DFT results

Task: estimate the PBE+D3(BJ) result for GaAlB2N4 in P3m1.
Answer: a-axis length 2.606 Å, c-axis length 13.83 Å, theoretical density 3.559 g/cm3 and average nearest-neighbor distance 1.752 Å

Task: estimate the hybrid DFT (HSE06) result for an atomically thin sheet of AlN (ε_biax = +1.6% in plane).
Answer: calculated energy band gap 3.86 eV

Task: estimate the DFT (PBEsol) result for ordered InGa0.5Al0.5O3 in Cm, No. 8 (+1% equibiaxial strain in (001)).
Answer: mh* (harmonic average over directions) 2.659 m_e, E_strained − E_unstrained 1.444 meV per atom and direction-averaged in-plane stress σip (positive for tension) 2.215 GPa

Q: What does MACE-MPA-0 (machine-learned potential) give for BaMnPbSb in Imm2, No. 44?
A: The ΔEf is -0.28 eV/atom.

Q: What does DFT (PBEsol) give for rock-salt YSe (at 3 GPa)?
A: The average volume per atom is 22.3 A^3/atom.
Experimentally, YSe (Fm-3m) at ambient pressure has a volume of 23.76 Å³/atom (diffraction).

Q: What does DFT (PBE) give for TaAl2 in P6/mmm, No. 191?
A: The basal-plane resistivity scaling figure of merit (ρ0λ) is 11.66 10⁻¹⁶ Ω m² and the ρλ figure of merit for c-axis transport is 9.232 10⁻¹⁶ Ω m².

Q: What does DFT (PBEsol) give for Ni3SO6 in R3, No. 146?
A: The mh* (harmonic average over directions) is 2.363 m_e and the maximum local spin moment is 1.394 μ_B.

Q: What does rev-vdW-DF2 give for ordered SnMoS0.5Se3.5 in P3m1, No. 156 (-0.8% equibiaxial strain in (11-20))?
A: The lattice strain perpendicular to the (11-20) planes is 0.435 %.

Q: What does DFT (PBEsol) give for Li2SbNbO6 in R-3, No. 148?
A: The calculated lowest direct band-gap energy E_dir is 3.311 eV.

Q: What does HSE06@PBE give for K2NiF4-type Sr2SnO4 in I4/mmm, No. 139 (-1.2% equibiaxial strain in (100))?
A: The calculated lowest direct band-gap energy E_dir is 5.084 eV.
In the lab, unstrained Sr2SnO4 (Cmce) shows an optical gap of 4.6 eV (roughly, at an unstated temperature, by optical absorption).

Q: What does rev-vdW-DF2 give for B6N5Sb in P-6m2, No. 187?
A: The average volume per atom is 11.6 A^3/atom.

Q: What does GW (G0W0@PBE) give for ordered MgS0.5Se0.25Te0.25 in P3m1, No. 156?
A: The calculated lowest direct band-gap energy E_dir is 2.623 eV.

Task: estimate the revPBE result for CuAu-I ordered InGaAs2 in P-4m2 (remark: doubtful).
Answer: elastic constant C44 38.00 GPa, ν_VRH 0.254, empirically estimated Vickers hardness 4.431 GPa, longitudinal wave speed cL in a polycrystal 4.177 km/s, speed of sound (shear waves, polycrystal) 2.399 km/s and Debye temperature ΘD from the average sound velocity 263.7 K

Task: estimate the DFT (PBEsol) result for In2MnPbTe4 in I-42m, No. 121.
Answer: average volume per atom 28.4 A^3/atom

Task: estimate the DFT (PBEsol) result for ordered Ge0.25Si0.75O2 in P2/m, No. 10 (under uniaxial strain of -2.4% in the [100] direction, other dimensions fixed).
Answer: average nearest-neighbor distance 1.783 Å, shortest Ge–neighbor distance in the first coordination shell 1.837 Å and distance from germanium to the furthest atom in its first coordination sphere 1.897 Å

Q: What does DFT (r2SCAN) give for GaIn3N4 in P-43m?
A: The lowest zone-center optical phonon frequency (negative if imaginary) is 117.5 cm⁻¹.

Q: What does DFT (PBEsol) give for SrSnPb2 in P4/mmm, No. 123 (at 1 GPa) (remark: doubtful)?
A: The density of electronic states g(E) within roughly 0.2 eV on either side of the Fermi level is 0.337 states/eV per atom and the mean carrier speed at the Fermi energy is 4.913 10⁵ m/s.

Q: What does PET-OMAD-S (machine-learned potential) give for Ta2CS in R-3m, No. 166 (-3.6% equibiaxial strain in (10-10))?
A: The E_strained − E_unstrained is 35.71 meV per atom and the direction-averaged in-plane stress σip (positive for tension) is -11.72 GPa.

Q: What does rSCAN give for V2CGe MAX phase (at the lattice parameters of Cr2CGe)?
A: The density of electronic states g(E) within roughly 0.2 eV on either side of the Fermi level is 0.565 states/eV per atom.

Q: What does DFT (PBEsol) give for wurtzite AlP (+1% equibiaxial strain in (0001))?
A: The E_strained − E_unstrained is 2.356 meV per atom and the direction-averaged in-plane stress σip (positive for tension) is 1.838 GPa.

Q: What does DFT (r2SCAN) give for LiNbO2 in P63/mmc (+1% biaxial strain in the (0001) plane, other dimensions held)?
A: The calculated lowest direct band-gap energy E_dir is 1.754 eV.

Q: What does DFT (PBEsol) give for MgMn2Se3 in Cmcm (+3% biaxial strain in the (001) plane)?
A: The calculated lowest direct band-gap energy E_dir is 0.920 eV.

Task: estimate the PET-OMat-S (machine-learned potential) result for Ga6AlN3As4 in R3m, No. 160.
Answer: bulk modulus 78 GPa

Task: estimate the DFT (PBE) result for AuCu5Sn6 in C2/m (+1.5% biaxial strain in the (010) plane).
Answer: average volume per atom 20.4 A^3/atom